Computed values

DFT (PBEsol) run on ordered GaSn₀.₇₅Ge₀.₂₅ (#121) finished: volumetric mass density = 6.836 g/cm^3, ⟨dNN⟩ = 2.688 Å, lattice parameter along the a axis = 7.574 Å, c-axis length = 5.993 Å, mean bond length between the Ge site and its 10 nearest neighbours = 3.116 Å
DFT (r2SCAN) run on 4H-Ge (#194) finished: cell volume per atom = 22.9 A^3/atom; vs measured: Ge (Fd-3m): volume 22.63 Å³/atom (298 K, diffraction)
DFT (r2SCAN) run on GaAlO₃ (#155) (remark: doubtful: it includes the strain energy of another functional's geometry) finished: ΔEf = -2.66 eV per atom
vdW-DF-C09 run on cubic NaTaO₃, +3% [110]/[001] shear strain finished: theoretical band gap Eg = 2.12 eV; vs measured: unstrained NaTaO3 (perovskite, Pnma): band gap 4.0 eV (powder, diffuse reflectance)
DFT (PBEsol) run on Ag (#225) (remark: doubtful) finished: DOS near EF (about ±0.2 eV) = 0.263 states/eV per atom, stiffness matrix element C11 = 144.6 GPa, VRH Poisson's ratio = 0.369, polycrystalline longitudinal sound velocity = 3.931 km/s; vs measured: C11 120 GPa (fcc, single crystal, 298 K), Poisson's ratio 0.37 (fcc), longitudinal speed of sound 3.65 km/s (isotropic)
optB86b-vdW run on SnO2 (Fddd) finished: theoretical Eg^dir = 1.937 eV; vs measured: SnO2 (tetragonal, P42/mnm): band gap 3.6 eV
DFT (r2SCAN) run on TiSi₂C₃ (#119) finished: stiffness matrix element C13 = 135.9 GPa, stiffness matrix element C33 = 343.6 GPa, stiffness matrix element C44 = 83.08 GPa
DFT (r2SCAN) run on NbMo₂N₃ (#187) finished: DOS near EF (about ±0.4 eV) = 0.422 states/eV per atom, energy per atom referenced to the P3̄m1 atomic arrangement = 2.904 meV per atom
DFT (PBEsol) run on FeCo2Pd (Pmm2) finished: cell volume per atom = 11.8 A^3/atom
DFT (PBEsol) run on VTa₂NbS₈ (#47), (001)-plane biaxial strain: -3% finished: longest S–neighbour distance in the first coordination sphere = 2.461 Å, εzz (z normal to the (001) plane) = 0.897 %
PBE+D3(BJ) run on TiPtSe4 (P-3m1) finished: ΔEf = -0.73 eV per atom
MACE-MPA-0 (machine-learned potential) run on ordered Sc₀.₂₅Ga₀.₂₅Al₀.₅N (#8), (010)-plane biaxial strain: +0.8% finished: strain energy = 1.433 meV per atom, mean in-plane stress σ∥ (positive = tensile) = 2.424 GPa
hybrid DFT (HSE06) run on ordered In₀.₂₅Ga₀.₇₅Sb (#160), 2 GPa finished: theoretical Eg^dir = 0.368 eV; vs measured: In0.25Ga0.75Sb (alloy, F-43m) at ambient pressure: band gap 0.5 eV (polycrystal, 300 K, electrical and optical)
DFT (r2SCAN) run on InGaSe₃ (#155), at the lattice parameters of InGaS₃ finished: ⟨dNN⟩ = 2.482 Å, mean bond length between the Se site and its 4 nearest neighbours = 2.556 Å
DFT-LDA run on BaSnSO₆ (#216) finished: lowest zone-center optical phonon frequency (negative if imaginary) = -170.4 cm^-1
DFT (PBEsol) run on ZrSi (#194), (0001)-plane biaxial strain: +1.6% finished: c-axis length = 6.716 Å, volumetric mass density = 4.847 g/cm^3, ⟨dNN⟩ = 2.739 Å, smallest first-neighbour distance of silicon = 2.739 Å, longest Si–neighbour distance in the first coordination sphere = 2.739 Å, εzz (z normal to the (0001) plane) = -1.271 %; vs measured: unstrained ZrSi (phase not stated): density 5.56 g/cm³ (X-ray)
DFT (PBEsol) run on ordered Sn₀.₅Ge₀.₅O₂ (#65) finished: Voigt–Reuss–Hill shear modulus = 105.2 GPa, VRH Young's modulus = 270.5 GPa
MACE-MPA-0 (machine-learned potential) run on ordered MgTe₀.₂₅Se₀.₇₅ (#160) finished: incompressibility = 46 GPa
MACE-MPA-0 (machine-learned potential) run on MnZnAl₄Te₈ (#5), (001)-plane biaxial strain: +0.5% finished: strain energy = 0.272 meV per atom, mean in-plane stress σ∥ (positive = tensile) = 0.271 GPa
DFT-LDA run on Cu₃Al₄ (#12) finished: DOS near EF (about ±0.2 eV) = 0.347 states/eV per atom
DFT (PBEsol) run on θ-Al₂O₃, (001)-plane biaxial strain: +1.6% finished: lattice parameter along the a axis = 12.02 Å, unit-cell edge length b = 2.970 Å, c-axis length = 5.599 Å, volumetric mass density = 3.497 g/cm^3, ⟨dNN⟩ = 1.801 Å, smallest first-neighbour distance of oxygen = 1.764 Å; vs measured: Al2O3 (C2/m): a = 11.854, b = 2.904, c = 5.622 Å (neutron powder diffraction, on the paper's own axes); unstrained Al2O3 (θ, monoclinic, C2/m): density 3.56 g/cm³
DFT-LDA run on 1T-CrS₂ (remark: doubtful: it includes the strain energy of another functional's geometry) finished: ΔEf = -0.64 eV per atom
CHGNet 0.3.0 (machine-learned potential) run on CoNiTe₂ (#164), 10 GPa finished: cell volume per atom = 16.7 A^3/atom
DFT-LDA run on Ga₅AlN₆ (#146) finished: theoretical band gap Eg = 2.40 eV